DFT-r2SCAN run on PbPdLa (P-62m, #189) finished: average volume per atom = 25.0 Å³/atom
evGW0 from r²SCAN run on zinc-blende GeSi finished: Eg^dir (evGW₀) = 2.77 eV
DFT-r2SCAN run on sulvanite Cu3NbTe4 (P-43m) finished: average volume per atom = 26.5 Å³/atom
DFT-r2SCAN run on GaCd2CuS4 (I-4, #82) finished: average volume per atom = 21.7 Å³/atom
DFT-r2SCAN run on (112) Al2CoFe surface (P4/mmm, #123) finished: surface energy per unit area = 2.29 J/m²
DFT-r2SCAN run on Mg8Mn3O11 (R-3m) finished: total magnetic moment per atom = 0.00 Bohr magnetons per atom
DFT-r2SCAN run on Pd5B (P21/c, #14), C_{i} center finished: Eb of one added C atom = -1.62 eV, volume occupied by a single inserted C atom = 8.3 Å³, change in total magnetic moment of the cell on adding one C atom = 0.00 Bohr magnetons
DFT-r2SCAN run on Pd5SrSb3 (Cmcm, #63) finished: average volume per atom = 21.3 Å³/atom
r²SCAN+rVV10 run on InRb2Ge4As7 (Pmn21, #31) finished: compression modulus = 32 GPa
DFT-PBEsol run on (311) GaCo5Sc2B2 surface (P4/mbm, #127), spin polarization neglected finished: workfunction = 4.24 eV
DFT-r2SCAN run on Nb3Ga2 (P4/mbm) finished: volumetric mass density = 8.30 g/cm3, formation energy with respect to competing phases = -34 meV per atom, cohesive energy of the solid = 5.44 eV per atom, electronic density of states at the Fermi level N(EF) = 0.37 per eV per atom
DFT-r2SCAN run on NaGdF4 (sodium gadolinium tetrafluoride) (P1, #1) (remark: the magnetic order is undecided) finished: total magnetic moment per atom = 1.17 Bohr magnetons per atom
r²SCAN+rVV10 run on RuBi24Sb7S48 (P1, #1) finished: average volume per atom = 26.1 Å³/atom
r²SCAN+U+rVV10 run on MnLiI3 (R-3, #148) finished: total magnetic moment per atom = 0.00 Bohr magnetons per atom
DFT-r2SCAN run on HoKO2 (R-3m, #166) finished: volumetric mass density = 6.22 g/cm3, formation energy with respect to competing phases = -156 meV per atom; vs experimental value: density = 6.11 g/cm³ (α-NaFeO2 type, powder, directly measured, not X-ray density)
an estimate of Ce³⁺'s light (r²SCAN+U ΔSCF and a learned potential's force constants, scaled to measurement) run on LuYO2F2 (R3m) finished: predicted energy of the 5d–4f luminescence of Ce³⁺ = 3.20 eV
HSEsol run on Sr2ZnP2 (Cmc21) finished: calculated Eg (direct) = 1.55 eV, calculated electronic band gap Eg with SOC included = 1.46 eV, volumetric mass density = 4.09 g/cm3, formation energy with respect to competing phases = -56 meV per atom
DFT-r2SCAN run on Bi4La2O9 (P21/c, #14) finished: average volume per atom = 18.1 Å³/atom
r²SCAN, against HSE06's band edges run on SnTiO4 (Cmmm, #65), Ga_{Ti} center finished: acceptor energy level EA measured from the top of the valence band = 0.63 eV, energy separation between the deepest defect level and the nearest band edge = 0.63 eV
r²SCAN+rVV10 run on Au3Rb3Sb2 (R-3m, #166) finished: shear modulus = 10 GPa, modulus of elasticity in tension = 25 GPa
DFT-r2SCAN run on (110) Ga2MgGeN4 surface (Pmn21, #31) finished: E_vac − E_VBM = 5.33 eV
RPBE run on ZrZn (Pm-3m), (100) surface (remark: on the Zr side of (100), with the saddle 0.40 eV below the gas) finished: DFT-RPBE NH3 dissociation barrier starting from the gas-phase molecule = 0.00 eV
DFT-HSE06 run on normal spinel magnesium aluminium oxide (remark: without LO-TO splitting) finished: highest Γ-point phonon frequency = 774 cm^-1; vs experimental value: highest zone-centre phonon = 768 cm⁻¹ (cubic spinel, single crystal, confocal Raman)
DFT-r2SCAN run on (100) Pt2La6N surface (P21/c, #14) finished: workfunction = 2.66 eV
r²SCAN+rVV10 run on L11 CuNi finished: average volume per atom = 10.8 Å³/atom
HSE06+D3 run on CdBi4Te7 (P-3m1, #164) finished: calculated Eg (direct) = 0.70 eV, calculated electronic band gap Eg with SOC included = 0.12 eV, volumetric mass density = 8.11 g/cm3, formation energy with respect to competing phases = 7 meV per atom
DFT-r2SCAN run on InPt8 (I4/mmm, #139) finished: average volume per atom = 15.7 Å³/atom
DFT-r2SCAN run on MnW7Ta24 (Fmmm, #69) finished: shear modulus = 77 GPa, modulus of elasticity in tension = 208 GPa
r²SCAN+rVV10 run on SrSn3Se4 (Pm-3m) finished: formation energy from the elements = -0.92 eV per atom
DFT-r2SCAN run on (100) Be7RuGe8As16 surface (P1, #1) (remark: may be polar) finished: surface energy per unit area = 0.79 J/m²
r²SCAN+rVV10 run on AgRuF7 (P21/c) finished: largest local moment = 1.54 Bohr magnetons, net magnetization = 0.00 T, energy gain of the FM state over the most stable alternative spin configuration = -17 meV per magnetic atom
DFT-r2SCAN run on zinc orthosilicate phase IV, Ar_{i} center (remark: with the framework broken) finished: Eb of one added Ar atom = -3.76 eV